Simulation summary

When tetragonal Mo₂Co (space group I4/mcm) is calculated with HSE06, the elastic stiffness constant C33 is 462.9 GPa, the elastic stiffness constant C44 is 141.8 GPa, the isotropic Poisson ratio (VRH) is 0.314, the longitudinal acoustic velocity (polycrystalline average) is 6.700 km s⁻¹, the v_t (polycrystal) is 3.487 km s⁻¹ and the elastic Debye temperature θ_D is 486.6 K.
We ran vdW-DF2 on tetragonal SrAl₂S₄ (space group I422) and found that its elastic stiffness constant C33 is 113.5 GPa, its elastic stiffness constant C44 is 22.33 GPa, its isotropic Poisson ratio (VRH) is 0.247, its longitudinal acoustic velocity (polycrystalline average) is 5.079 km s⁻¹, its v_t (polycrystal) is 2.942 km s⁻¹ and its elastic Debye temperature θ_D is 332.1 K.
We ran r2SCAN on trigonal SrScIr₂Ga₂ (space group P3̄m1) and found that its elastic stiffness constant C33 is 112.8 GPa, its elastic stiffness constant C44 is 37.51 GPa, its isotropic Poisson ratio (VRH) is 0.289, its longitudinal acoustic velocity (polycrystalline average) is 4.019 km s⁻¹, its v_t (polycrystal) is 2.188 km s⁻¹ and its elastic Debye temperature θ_D is 266.3 K.
When Zr2InC MAX phase (space group P63/mmc) is calculated with PBEsol, the elastic stiffness constant C33 is 233.5 GPa, the elastic stiffness constant C44 is 80.38 GPa, the isotropic Poisson ratio (VRH) is 0.217, the longitudinal acoustic velocity (polycrystalline average) is 5.893 km s⁻¹, the v_t (polycrystal) is 3.543 km s⁻¹ and the elastic Debye temperature θ_D is 445.8 K.
We ran GFN1-xTB (tight binding) on MoW3S7Te (space group P3m1) (remark: doubtful: it relaxed to a cell whose proportions differ from the given one's by over 8%) and found that its elastic stiffness constant C33 is 103.8 GPa, its elastic stiffness constant C44 is 13.03 GPa and its isotropic Poisson ratio (VRH) is 0.254.
We ran PBEsol on Ta3PdPt2 (space group P4/mmm) and found that its elastic stiffness constant C33 is 428.3 GPa, its elastic stiffness constant C44 is 154.3 GPa, its isotropic Poisson ratio (VRH) is 0.305, its longitudinal acoustic velocity (polycrystalline average) is 4.754 km s⁻¹, its v_t (polycrystal) is 2.519 km s⁻¹ and its elastic Debye temperature θ_D is 333.8 K.
We ran r2SCAN on rhombohedral Al₃Te₂ (space group R3̄m) and found that its elastic stiffness constant C33 is 95.39 GPa, its elastic stiffness constant C44 is 35.84 GPa, its isotropic Poisson ratio (VRH) is 0.260, its longitudinal acoustic velocity (polycrystalline average) is 4.439 km s⁻¹, its v_t (polycrystal) is 2.529 km s⁻¹ and its elastic Debye temperature θ_D is 289.1 K.
We ran r2SCAN on hexagonal ScTi₂B₆ (space group P6/mmm) (constrained to the ScV₂B₆ lattice) and found that its elastic stiffness constant C33 is 542.2 GPa, its elastic stiffness constant C44 is 301.1 GPa, its isotropic Poisson ratio (VRH) is 0.132, its longitudinal acoustic velocity (polycrystalline average) is 12.41 km s⁻¹, its v_t (polycrystal) is 8.082 km s⁻¹ and its elastic Debye temperature θ_D is 1297 K.
We ran HSE06 on rhombohedral CaSnCl₆ (space group R3̄) and found that its elastic stiffness constant C33 is 39.80 GPa, its elastic stiffness constant C44 is 18.15 GPa, its isotropic Poisson ratio (VRH) is 0.224, its longitudinal acoustic velocity (polycrystalline average) is 3.444 km s⁻¹, its v_t (polycrystal) is 2.054 km s⁻¹ and its elastic Debye temperature θ_D is 224.9 K.
When Ti2Se (space group P63/mmc) (on the lattice of Hf2Se) is calculated with PBEsol, the elastic stiffness constant C33 is 146.5 GPa, the elastic stiffness constant C44 is 50.33 GPa, the isotropic Poisson ratio (VRH) is 0.138, the longitudinal acoustic velocity (polycrystalline average) is 4.928 km s⁻¹, the v_t (polycrystal) is 3.193 km s⁻¹ and the elastic Debye temperature θ_D is 382.4 K.
When trigonal ZrPt₂S₃Se₃ (space group P3m1) is calculated with r²SCAN+D3(BJ), the elastic stiffness constant C33 is 32.80 GPa, the elastic stiffness constant C44 is 20.72 GPa and the isotropic Poisson ratio (VRH) is 0.211.
When TlSe-type TlInS₂ (space group I4/mcm) is calculated with PBEsol, the elastic stiffness constant C33 is 97.92 GPa, the elastic stiffness constant C44 is 11.28 GPa, the isotropic Poisson ratio (VRH) is 0.299, the longitudinal acoustic velocity (polycrystalline average) is 2.877 km s⁻¹, the v_t (polycrystal) is 1.539 km s⁻¹ and the elastic Debye temperature θ_D is 175.6 K.
We ran PBEsol on Nb2AlC MAX phase (space group P63/mmc) and found that its elastic stiffness constant C33 is 306.9 GPa, its elastic stiffness constant C44 is 147.7 GPa, its isotropic Poisson ratio (VRH) is 0.228, its longitudinal acoustic velocity (polycrystalline average) is 7.276 km s⁻¹, its v_t (polycrystal) is 4.319 km s⁻¹ and its elastic Debye temperature θ_D is 586.5 K. Measurements on it find a Poisson's ratio of 0.21 (polycrystal, ultrasonic speeds of sound), a longitudinal speed of sound of 7.12 km/s (by ultrasonic pulse echo, on a polycrystal), a transverse speed of sound of 4.31 km/s (by ultrasonic pulse echo, on a polycrystal) and a Debye temperature of 577 K (211 MAX phase, from elastic constants).
We ran PBEsol on CaLaSeS (space group P4mm) and found that its elastic stiffness constant C33 is 167.6 GPa, its elastic stiffness constant C44 is 25.23 GPa, its isotropic Poisson ratio (VRH) is 0.265, its longitudinal acoustic velocity (polycrystalline average) is 5.032 km s⁻¹, its v_t (polycrystal) is 2.847 km s⁻¹ and its elastic Debye temperature θ_D is 322.4 K.
When tetragonal Ni₁₂AlAs₃ (space group P4/mmm) is calculated with r2SCAN, the elastic stiffness constant C33 is 288.1 GPa, the elastic stiffness constant C44 is 95.37 GPa, the isotropic Poisson ratio (VRH) is 0.323, the longitudinal acoustic velocity (polycrystalline average) is 5.930 km s⁻¹, the v_t (polycrystal) is 3.031 km s⁻¹ and the elastic Debye temperature θ_D is 453.0 K.
We ran HSE06 on hexagonal TiW₂ (space group P6₃/mmc) and found that its elastic stiffness constant C33 is 363.3 GPa, its elastic stiffness constant C44 is 69.92 GPa, its isotropic Poisson ratio (VRH) is 0.326, its longitudinal acoustic velocity (polycrystalline average) is 5.143 km s⁻¹, its v_t (polycrystal) is 2.611 km s⁻¹ and its elastic Debye temperature θ_D is 338.5 K.